DFT results

compound, symmetry, case, functional, remark, result, observed
Ba2Fe2O5, R-3m, -, r2SCAN+U, -, volume per atom 16.7 Å³ per atom, -
Mg₄Ni₂GeO₈, I4/mmm, -, r2SCAN+U, -, magnetic moment 0.00 μB/atom, -
rubidium lithium beryllium arsenide (Rb₃LiBe₄As₄), Cm, -, r2SCAN+rVV10, -, D_calc 3.35 g/cm^3; energy relative to the most stable decomposition products 56 meV atom⁻¹; cohesive energy per atom 3.16 eV/atom, -
CaMg₂Bi₂ intermetallic, P-3m1, -, r2SCAN+rVV10, -, magnetic moment 0.00 μB/atom, -
potassium strontium manganese oxide (KSrMn₂O₅), Pmc2₁, -, r2SCAN, -, D_calc 4.62 g/cm^3; energy relative to the most stable decomposition products 124 meV atom⁻¹; cohesive energy per atom 4.82 eV/atom, -
chalcopyrite BeSiAs₂, I-42d, -, GLLB-SC, -, calculated offset of the lowest direct bandgap above the fundamental bandgap with the GLLB-SC functional 0.00 eV, -
CaMg2InN3, P3m1, -, r2SCAN, -, formation energy -0.74 eV/atom, -
PuSBr, Pmmn, -, r2SCAN+rVV10, -, calculated E_g^dir 0.72 eV, -
hafnium chromium silicide (HfCrSi), Pnma, -, r2SCAN, -, volume per atom 15.8 Å³ per atom, -
Pb₅O₄S, P4/nmm, -, DD-r2SCANH with spin-orbit coupling, -, excess of the smallest direct bandgap over the fundamental bandgap at the DD-r2SCANH level 0.00 eV, -
tantalum iron arsenide (TaFeAs), Pnma, spin polarisation off, r2SCAN, -, formation energy -0.26 eV/atom, -
caesium hexafluoroarsenate (CsAsF₆), R-3, -, PBE0, -, magnetic moment 0.00 μB/atom, -
AsO₂F, C2/m, -, r2SCAN, -, magnetic moment 0.00 μB/atom, -
Gd₂Bi intermetallic, I4/mmm, -, r2SCAN, -, volume per atom 30.7 Å³ per atom, -
SrCoAsF, P4/nmm, -, r2SCAN, the magnetic order is undecided, largest atom-resolved magnetic moment 0.64 Bohr magnetons; spontaneous magnetization 0.10 T; magnitude of the spin polarisation of the Fermi-level density of states 35 %; energy of the lowest non-ferromagnetic order relative to the ferromagnetic state 0.0 meV per magnetic atom, -
BaMnSi₂O₆, Pmn2₁, -, r2SCAN+U, -, magnetic moment 0.00 μB/atom, -
CsSrCl3, Imma, -, PBE, -, D_calc 2.96 g/cm^3; energy relative to the most stable decomposition products -15 meV atom⁻¹; cohesive energy per atom 3.68 eV/atom, -
Ac2MoH6, Fm-3m, -, r2SCAN, -, D_calc 7.61 g/cm^3; energy relative to the most stable decomposition products 89 meV atom⁻¹; cohesive energy per atom 3.48 eV/atom, -
GdAl3, R-3m, -, r2SCAN, -, modulus of rigidity 55.1 GPa; elastic modulus (E) 132 GPa, -
HfVO₃(AsO₄), R3, -, r2SCAN, -, volume per atom 17.9 Å³ per atom, -
TiPd intermetallic, Cmcm, (010) slab, r2SCAN, -, E_vac − E_F 4.37 eV, -
Si₃O₄BrCl₃, C2, -, DD-r2SCANH with spin-orbit coupling, -, excess of the smallest direct bandgap over the fundamental bandgap at the DD-r2SCANH level 0.03 eV, -
TiMnCo2Sb2, P-4m2, -, PBE, -, volume per atom 16.9 Å³ per atom, -
lutetium cobalt boride (LuCo₃B₂), P6/mmm, -, PBE, -, volume per atom 10.6 Å³ per atom, volume 10.77 Å³/atom (diffraction)
Ca2GaAs, Cmcm, -, r2SCAN, -, volume per atom 27.6 Å³ per atom, -
ZnBe4O5, P21, -, r2SCAN, -, volume per atom 7.7 Å³ per atom, -
Os3Ir2Cu3, R3m, -, r2SCAN, -, modulus of rigidity 142 GPa; elastic modulus (E) 364 GPa, -
K₂AgBi intermetallic, Cmcm, -, r2SCAN+rVV10, -, modulus of rigidity 9 GPa; elastic modulus (E) 24 GPa, -
dicesium chromium tetrachloride (Cs₂CrCl₄), Cmce, -, PBE, -, largest atom-resolved magnetic moment 3.39 Bohr magnetons; spontaneous magnetization 0.20 T; energy of the lowest non-ferromagnetic order relative to the ferromagnetic state 0.0 meV per magnetic atom, -
NbSe₂I₂, C2/m, -, r2SCAN+rVV10, -, volume per atom 30.3 Å³ per atom, -
lithium copper sulfide (LiCuS), Cmme, -, r2SCANh, -, formation energy -0.89 eV/atom, -
barium mercury tin telluride (BaHgSnTe₄), I-4, -, r2SCAN, -, volume per atom 39.4 Å³ per atom, -